At the DFT-LDA level, rhombohedral LuCo3 [R-3m] shows a spin moment per Lu atom of 0.05 μB and a spin moment per Co atom of 0.75 μB. At the r2SCAN+D4 level, C15 LuFe2 [Fd-3m] shows a spin moment per Lu atom of 0.46 μB and a spin moment per Fe atom of 2.49 μB. When it is measured, the ordered moment is 1.7 μB (for Fe, by neutron diffraction).